| Compound | Space group | Case | Method | Remark | Result | measured |
|---|---|---|---|---|---|---|
| MnNi3Co | I4mm | - | SevenNet-l3i5 (machine-learned potential) | - | E_f 0.0 eV atom⁻¹ | - |
| PbHfS3 | R3c | ε_biax = -0.8% in the (0001) plane | B1WC | - | calculated energy gap 1.9 eV | - |
| C10H6S2 | P-1 | at 3 GPa | r2SCAN+D3(BJ) | - | volume per atom 10 Å³ per atom | C10H6S2 (P-1) at ambient pressure: volume = 11.80 Å³/atom (298 K, diffraction) |
| L12 NbRu3 | - | +2.4% uniaxial deformation along [110], cell otherwise fixed | DFT-r2SCAN | doubtful | strain energy 11.09 meV atom⁻¹ | - |
| RuSb4 | C2221 | - | SevenNet-l3i5 (machine-learned potential) | - | volume per atom 26 Å³ per atom | - |
| Ca3Ag2Al | P4/mmm | - | DFT-HSE06 | - | lowest Γ-point phonon frequency excluding acoustic modes (imaginary reported as negative) 59.02 cm^-1 | - |
| ZnNi5 | P6/mmm | - | DFT-PBEsol | - | volume per atom 12 Å³ per atom | - |
| Cu4Si | I4/m | +1% uniaxial strain along [110], other dimensions held | DFT-HSE06 | - | density of states N(E) averaged over approximately E_F ± 0.2 eV 0.179 states/eV per atom | - |
| Hg3GeO4 | P1 | - | MACE-MPA-0+D3(BJ) (machine-learned potential) | - | lowest Γ-point phonon frequency excluding acoustic modes (imaginary reported as negative) 36.53 cm^-1 | - |
| NaMg2AlSeS3 | Cm | ε_biax = -2% in the (010) plane | DFT-PBEsol | doubtful | hole effective mass (harmonic mean over directions) 1.539 m_0 | - |
| Pd4Mn5 | Immm | - | DFT-PBEsol | not the ground state | polycrystalline longitudinal elastic wave velocity v_l 4.624 km s⁻¹; transverse wave speed c_T in a polycrystalline solid 2.429 km s⁻¹; Debye temperature from elastic constants 334.5 K | - |
| ZrPd8 | I4/mmm | - | DFT-r2SCAN | - | volume per atom 15 Å³ per atom | - |
| KMgBiCl6 | P312 | at 3 GPa | BLYP | - | hole effective mass (harmonic mean over directions) 2.768 m_0 | - |
| K2MgGeS4 | I-42m | - | BLYP+D3 | - | C33 82.15 GPa; C44 9.26 GPa; Poisson's ratio (Voigt–Reuss–Hill average) 0.270; polycrystalline longitudinal elastic wave velocity v_l 4.167 km s⁻¹; transverse wave speed c_T in a polycrystalline solid 2.339 km s⁻¹; Debye temperature from elastic constants 264.1 K | - |
| Ir3Rh3Pt2Al8 | C2/m | - | DFT-PBEsol | - | calculated energy gap 0.0 eV | - |
| Pd2HfGe2 | I4/mmm | - | SevenNet-l3i5 (machine-learned potential) | - | E_f -0.5 eV atom⁻¹ | - |